Simulation summary

PBEsol run on hexagonal Ba₂NiZnAs₂ (P6̄m2) (remark: doubtful) finished: resistivity from phonons at 300 K (in the basal plane) = 77.02 μΩ cm, resistivity from phonons at 300 K (along c) = 601.6 μΩ cm, electron-phonon coupling constant λ = 0.889, electrons' mean free path at 300 K = 3.019 nm
MACE-MPA-0 (machine-learned potential) run on tetragonal Y₂PdGa (P4/mmm) (remark: without LO-TO splitting) finished: highest zone-center phonon = 146 cm-1
r2SCAN-L run on tetragonal ZrIn₂Ga (I4/mmm) finished: density of states within about 0.2 eV of the Fermi level = 0.302 states/eV per atom, mean Fermi velocity = 7.297 10⁵ m/s
HSE06 run on pyrochlore-type Sc₂Si₂O₇, under 4 GPa pressure finished: lattice constant a = 9.225 Å, density = 4.367 g/cm³, mean distance to the nearest neighbour = 1.831 Å, shortest distance from Sc to its first shell of neighbours = 1.997 Å, longest distance from Sc to its first shell of neighbours = 1.997 Å, change in volume = -1.427 % [experimental value: Sc2Si2O7 (Fd-3m) at ambient pressure: a = 9.287 Å (powder, X-ray diffraction); Sc2Si2O7 (pyrochlore, Fd-3m) at ambient pressure: density 4.28 g/cm³]
PBEsol run on hexagonal Ti₄RuAlC₂ (P6̄m2) finished: elastic constant C33 = 311.7 GPa, elastic constant C44 = 53.18 GPa, Poisson's ratio (Hill average) = 0.292, longitudinal speed of sound in a polycrystal = 7.252 km/s, transverse speed of sound in a polycrystal = 3.928 km/s, elastic Debye temperature = 556.2 K
MS-B86bl run on RuCuIn (P4/nmm) finished: volume = 15.1 Å³/atom
PBE0+SOC run on trigonal Ba₃HfTiSnO₉ (P3m1) finished: calculated band gap = 5.33 eV
rVV10 run on rhombohedral HfSn₂S₃Se₃ (R3), keeping the TiSn₂S₃Se₃ lattice finished: lowest optical phonon at the zone centre (negative if imaginary) = 53.81 cm⁻¹
PET-OMat-S+D3(BJ) (machine-learned potential) run on rhombohedral LiSbSe₂ (R3̄m) finished: elastic constant C44 = 27.85 GPa, Poisson's ratio (Hill average) = 0.259, longitudinal speed of sound in a polycrystal = 3.876 km/s, transverse speed of sound in a polycrystal = 2.210 km/s, elastic Debye temperature = 260.6 K
HSE06+D3(BJ) run on monoclinic ordered In₀.₅Ga₀.₅At₃ (C2) finished: volume = 38.0 Å³/atom
PBEsol run on monoclinic Mg₂Ag₃Sn (C2/m) finished: calculated band gap = 0.00 eV
PBEsol run on Ga3VO7 (R3m), +2% biaxial strain in the (11-20) plane, other dimensions held finished: energy relative to the unstrained cell = 9.581 meV/atom, mean in-plane stress, positive in tension = 6.196 GPa
HSE06 run on tetragonal Pt₅AlP (P4/mmm) finished: calculated band gap = 0.00 eV
PBEsol run on trigonal GaAlNAs (P3m1), under 6 GPa pressure finished: density of states within about 0.2 eV of the Fermi level = 0.143 states/eV per atom, Drude plasma energy (mean over directions) = 2.752 eV, Drude plasma energy (in the basal plane) = 3.002 eV, Drude plasma energy (along c) = 2.167 eV, resistivity times mean free path, ρλ (mean over directions) = 39.26 10⁻¹⁶ Ω m², resistivity times mean free path, ρλ (in the basal plane) = 31.67 10⁻¹⁶ Ω m²
HSE06 run on wurtz-stannite Cu₂ZnSiS₄ finished: lattice constant a = 7.354 Å, lattice constant b = 6.481 Å, lattice constant c = 6.152 Å, density = 3.951 g/cm³, mean distance to the nearest neighbour = 2.205 Å, mean distance from S to its 4 nearest neighbours = 2.287 Å [experimental value: a = 7.437, b = 6.4, c = 6.139 Å (296 K, diffraction, on the paper's own axes), density 3.97 g/cm³ (orthorhombic wurtz-stannite, calculated from X-ray cell)]
PBEsol run on tetragonal Ti₃RuAl₂ (P4/mmm) finished: density = 5.363 g/cm³, mean distance to the nearest neighbour = 2.699 Å, lattice constant a = 2.975 Å, lattice constant c = 10.45 Å, mean distance from the Ru site to its 12 nearest neighbours = 2.725 Å
PBEsol run on InAl2B2N5 (Imm2), +1.5% uniaxial strain along [001] (remark: without LO-TO splitting) finished: highest zone-center phonon = 934 cm-1
r2SCAN run on IrWO5 (Amm2) (remark: without LO-TO splitting) finished: highest zone-center phonon = 946 cm-1
r2SCAN run on rhombohedral Sm₆IrO₁₂ (R3̄) (remark: doubtful: the cell isn't fully relaxed) finished: calculated band gap = 0.47 eV
r2SCAN run on orthorhombic ordered Al₁.₅Ga₀.₅CO (Fmm2), uniaxial strain ε = -1.6% along [010] finished: energy relative to the unstrained cell = 2.216 meV/atom, uniaxial stress, positive in tension = -3.920 GPa
PET-MAD-S 1.6 (machine-learned potential) run on BiTeF (P63mc), -1% biaxial strain in the (0001) plane finished: volume = 27.8 Å³/atom
PBEsol run on tetragonal CsMg₄P₃ (P4/mmm) finished: elastic Debye temperature = 319.1 K
HSE06 run on tetragonal CaTi₂Ir₂ (I4/mmm), under 7.5 GPa pressure finished: lowest optical phonon at the zone centre (negative if imaginary) = 115.2 cm⁻¹
r2SCAN run on tetragonal ordered BaZr₀.₅Ti₀.₅N₂ (P4mm), -1.2% (001) biaxial strain finished: volume = 16.9 Å³/atom